Calculated properties

compound & symmetry & system & method & result & measured \\
\hline
CdSb-type ZnAs & - & pressurized to 4 GPa & PET-OMat-S (machine-learned potential) & volume 19.0 Å³ per atom & ZnAs (Pbca) at ambient pressure: volume 19.49 Å³/atom (300 K, diffraction) \\
Y2InN & R-3m & - & LAK & volume 21.9 Å³ per atom & - \\
triclinic Ag4 O3 S3 & P1 & -1% (100) biaxial strain & DFT (PBEsol) & lowest optical phonon at the zone centre (negative if imaginary) 74.44 cm⁻¹ & - \\
orthorhombic Cd2 Mg2 Se1 Te3 & Amm2 & - & HSEsol & calculated smallest direct gap 1.910 eV & - \\
tetragonal As1 La1 Te1 & P4/nmm & - & r2SCAN meta-GGA & volume 28.6 Å³ per atom & As1 La1 Te1 (Pnma): volume 28.05 Å³/atom (153 K, diffraction) \\
cubic Ga1 O6 P1 Sr2 & Fm$\bar{3}$m & - & AM05 & hole mass (harmonic mean over directions) 0.965 m_e & - \\
orthorhombic B1 Pt2 & Pnnm & - & r²SCAN-L & density of states within about 0.4 eV of the Fermi level 0.286 states/eV per atom & - \\
rhombohedral Bi1 Nb1 O6 Sr2 & R$\bar{3}$ & with the lattice vectors of Ba$_{2}$BiNbO$_{6}$ & HLE17 & calculated smallest direct gap 2.625 eV & - \\